DFT results

According to r2SCAN, a neutral Ti monovacancy (V_Ti) in a sheet of SnTiS3Se (36-atom supercell, elemental reference states) has a formation energy of 5.0 eV. At the SG4 level, Mo3Ta3C4(110) surface (#99) (4.4 Å thick film) (remark: doubtful: it includes the strain energy of another functional's geometry) shows a surface energy of 2.0 J/m². At the MACE-MPA-0 (machine-learned potential) level, Sc2CuGe2 (C2/m) shows a bulk modulus of 90 GPa. According to PBEsol, KRbCl4F2 (P4/mmm) has a mean electron effective mass of 0.47 electron masses. According to SCAN, a neutral Ti monovacancy (V_Ti) in Ti2CaSrO6 (#121) (supercell of 40 atoms) has a net spin moment of the cell of 4 μB and a largest spin moment on one atom of 0.411 μB. According to vdW-DF2, a Hf-for-Pu substitution (Hf_Pu) in Ru3PuC (#221) (14.3% Hf doping) has a density of states within about 0.4 eV of the Fermi level of 1.135 states/eV per atom, a spin polarisation near the Fermi level of 62.40 %, a net spin moment of the cell of 23.79 μB and a largest spin moment on one atom of 4.397 μB. At the HSE06 level, AlGaNAs (#8) shows a density of states within about 0.4 eV of the Fermi level of 0.035 states/eV per atom. At the PBEsol level, PbInZn4Hf6 (#139) shows a density of 12.19 g/cm³, a mean distance to the nearest neighbour of 2.864 Å, a lattice constant a of 4.321 Å, a lattice constant c of 24.13 Å, a mean distance from In to its 12 nearest neighbours of 3.146 Å and a mean distance from Pb to its 12 nearest neighbours of 3.146 Å. At the HSE06 level, In6P2As3Sb (#5) shows a calculated widest gap near the Fermi level of 0.557 eV and a calculated gap between filled and empty levels of 0.557 eV. At the r2SCAN level, Co4Mn3Ti (#229) (remark: doubtful) shows a net magnetic moment of 1.7 μB per atom. At the r2SCAN+SOC level, a Ru-for-Nb substitution (Ru_Nb) (site 2 of 2) in niobium diselenide (#194) (1 of 16 replaced) (remark: doubtful: it includes the strain energy of another functional's geometry) shows a substitution energy of 1.1 eV. At the PET-OMat-S (machine-learned potential) level, a neutral Si vacancy (7-fold site) in ZrCo3Si2 (C2/m) (36-atom cell, from the pure elements) shows a formation energy of 3.3 eV. According to HSE12, Al3Pd4Ti(11-20) surface (#166) (4.3 Å thick film) has a work function of 4.7 eV. According to PBEsol, a Ga-for-Al substitution (Ga_Al) in AlB2P3 (#25) (1 of 8 replaced) (remark: doubtful: the cell isn't fully relaxed) has a substitution energy of 0.1 eV. According to PBEsol+DMFT, vanadium monoxide(100) surface (#129) (4.2 Å thick film) has a largest lasting moment of a d shell in the paramagnet of 0.480 μB, a largest instantaneous moment of a d shell of 1.756 μB and a mass enhancement of the quasiparticles of 1.542. At the HSE06+D3(BJ) level, neutral antisite Sb on the S sublattice (Sb_S) in Sb4Te2S (#166) (28-atom supercell, elemental reference states) (remark: doubtful: it includes the strain energy of another functional's geometry) shows a formation energy of 1.0 eV. According to r2SCAN, the (10-10) surface of Y3PTe2 (P-3m1) (3.6 Å film) has a work function of 4.1 eV. At the HSE06 level, AuMg2Ba (#63) (remark: doubtful: it includes the strain energy of another functional's geometry) shows a formation energy of -0.5 eV per atom. According to r2SCAN, Ga2Mg2Ca2Sr(11-20) surface (#166) (12.1 Å thick film) has a surface energy of 0.8 J/m². At the r2SCAN+rVV10 level, ilmenite-type sodium manganese trichloride shows a volume of 23 Å³ per atom. Experiment gives NaMnCl3 (R-3) a volume of 23.36 Å³/atom (diffraction). At the r2SCAN level, Au5AgCuPd (#15) (remark: doubtful) shows a density of states within about 0.4 eV of the Fermi level of 0.324 states/eV per atom. According to PET-OMat-S (machine-learned potential), SnAuSbTe3 (#11) has a volume of 32 Å³ per atom. At the HSE06 level, MgCdZnO3 (P63mc) shows a calculated widest gap near the Fermi level of 2.092 eV and a calculated gap between filled and empty levels of 2.092 eV. At the PBEsol level, ZrHfCN (#119) (remark: without LO-TO splitting) shows a highest zone-center phonon frequency of 601 cm⁻¹. According to PBEsol, a Pb-for-Al substitution (Pb_Al) in AlCrF6 (#148) (1 of 4 replaced) has a net spin moment of the cell of 11 μB and a largest spin moment on one atom of 2.493 μB. According to HSE06, a Bi-for-Sb substitution (Bi_Sb) in BaSbAs2 (#12) (1 of 8 replaced) has a substitution energy of 0.3 eV. At the r2SCAN level, a neutral Ga monovacancy (V_Ga) in Ga2Hf5C3 (#12) (supercell of 30 atoms) shows a mean outward shift of the defect site's first shell of neighbours of -0.003 Å and a largest shift of a host atom of 0.065 Å. According to EAM (force field), Mo5Ta(10-10) surface (#164) (15.5 Å thick film) has a surface energy of 2.5 J/m². According to EAM (force field), Ag4Au (#139) has a lowest optical phonon at the zone centre (negative if imaginary) of 56.04 cm⁻¹. According to r2SCAN, the (100) surface of Mn3Ni (I4/mmm) (3.5 Å film) has a largest spin moment on one atom of 4.042 μB. At the SevenNet-0 (machine-learned potential) level, In substituting for Al in Rb2LiAlF6 (P-3m1) (1 in 6) shows a substitution energy of 4.7 eV. At the r2SCAN level, V substituting for Hf in HfCuAl2 (P4/mmm) (1 in 8) shows a substitution energy of 0.8 eV.